Calculated properties

Within HSE06, corrected for spin-orbit coupling, SnZnSb2 (space group I-42d, tetragonal) is found to have a theoretical band-gap energy of 0.2 eV. Experimentally, it has a band gap of 0.4 eV (chalcopyrite).
Within revPBE, InBr3 (space group C2/m, monoclinic) (remark: it relaxed far from the starting structure) is found to have a length of lattice vector a of 7.060 angstrom, a b lattice parameter of 12.228 angstrom, a unit cell dimension c of 8.946 angstrom and a β of 103.51 deg. Measurements on it find a = 6.646, b = 11.641, c = 6.633 Å (diffraction, on the paper's own axes).
Bi-I was studied in r2SCAN+rVV10, where its cohesive energy E_coh equals 2.55 eV atom⁻¹. When it is measured, the cohesive energy is 207 kJ/mol (atomisation energy).
lawrencite (FeCl2) was studied in LAK, where its volume per atom equals 22 Å³/atom. When FeCl2 (R-3m) is measured, the volume is 21.91 Å³/atom (diffraction).